1. SnGe3Se4 [Pm, No. 6]: HSE06@PBE calculated band gap 1.07 eV
2. Mg2CoGe2O7 [P-421m, No. 113]: PBE+U largest atomic spin magnetic moment 2.700 μB
3. alpha-quartz SiO2 [P3121]: HSE06 calculated band gap 7.67 eV; vs observed: optical gap = 9.65 eV (low-loss EELS onset)
4. NbSiCSn [R3m, No. 160]: r²SCAN+rVV10 D(E) averaged from about 0.2 eV below to about 0.2 eV above EF 0.632 states/eV per atom
5. TaNbMo [P3m1, No. 156]: PBE formation energy per atom -0.08 eV atom⁻¹
6. FeCoB2 [Pmc21, No. 26]: LDA cell volume per atom 7.5 Å^3/atom
7. SnSi2CGe2 [P3m1, No. 156], at a pressure of 8 GPa: PBEsol density 5.786 g/cm3, average nearest-neighbor distance 2.289 Å, shortest C–X distance (X in the first shell) 1.816 Å, distance from carbon to the furthest atom in its first coordination sphere 2.218 Å, volume change -16.32 %
8. NaInBr4 [P3m1]: PBE+D3(BJ) G_Hill 8.07 GPa, Hill Young's modulus EH 21.99 GPa, c11 36.97 GPa, c12 18.40 GPa, c13 22.36 GPa, c33 40.45 GPa